Computed values

Calculations on ordered Sn0.1Ge0.8Si0.1 in Cm, monoclinic with PBEsol+D3(BJ) (remark: doubtful: the gap is so narrow that the bands may be crossed or inverted) yield a calculated direct band gap of 0.107 eV.
Calculations on Ga2O3 in Pna2_1, orthorhombic (lattice fixed to that of Al2O3) with r2SCAN+SOC yield a calculated direct band gap of 4.274 eV. Experiment gives unstrained Ga2O3 (ε (κ), Pna21) a smallest direct gap of 4.9 eV.
With revPBE, we obtain for ordered Si0.5Sn0.5 in C2/c, monoclinic a calculated direct band gap of 0.503 eV.
Calculations on KPb2AsF2 in P-6m2, hexagonal (under 2 GPa pressure) with HSE06@PBE yield a calculated direct band gap of 1.672 eV.
Calculations on SrAlSiH in P3m1, trigonal with HSEsol yield a calculated direct band gap of 1.700 eV.
Calculations on ordered Hf0.25Zr0.75Se2 in Pm, monoclinic with DFT (PBE) yield a calculated direct band gap of 0.719 eV.
Calculations on ZnO ([0001], [11-20] shear strain component = +3.6%) with HSE06@PBE yield a calculated direct band gap of 2.425 eV. As measured, unstrained ZnO (P63mc) has a band gap of 3.37 eV (300 K).
Calculations on ordered Cd0.375Zn0.625O in Amm2, orthorhombic with DFT-LDA (remark: doubtful: the gap is so narrow that the bands may be crossed or inverted) yield a calculated direct band gap of 0.116 eV.
With HSE06@PBE, we obtain for cubic BaSnO3 in Pm-3m, cubic a calculated direct band gap of 2.943 eV. In the lab, it shows a smallest direct gap of 3.5 eV (cubic perovskite, approximate).
With HSE06@PBE, we obtain for Al6PAs3Sb2 in P3m1, trigonal ((10-10)-plane biaxial strain: +0.8%) a calculated direct band gap of 0.915 eV.
With DFT-LDA, we obtain for ZrTi2GeO8 in P2, monoclinic (uniaxial strain ε = -1.5% along [010]) a calculated direct band gap of 2.708 eV.
With HSE06@PBE, we obtain for Ge4SSe3 in Pm (-1.6% biaxial strain in the (001) plane) a calculated direct band gap of 1.311 eV.
Calculations on Ba2ZrSnO6 in P4/mmm, tetragonal ((001)-plane biaxial strain: +1%) with HSE06@PBE yield a calculated direct band gap of 4.189 eV. In experiments on unstrained BaZr0.5Sn0.5O3 (alloy, Pm-3m), the band gap is 4.2 eV (UV-vis diffuse reflectance at room temperature).
With HSE06@PBE, we obtain for PbZrO3 in P4mm, tetragonal ((001)-plane biaxial strain: -0.75%) a calculated direct band gap of 3.820 eV.
Calculations on chalcopyrite CuGaSe2 with DFT (PBE) yield a calculated direct band gap of 0.268 eV. Measurements on it find a band gap of 1.7 eV (chalcopyrite, 298 K).
Calculations on HAlO2 in Pmn21 (at 5 GPa) with DFT (PBE) yield a calculated direct band gap of 6.037 eV.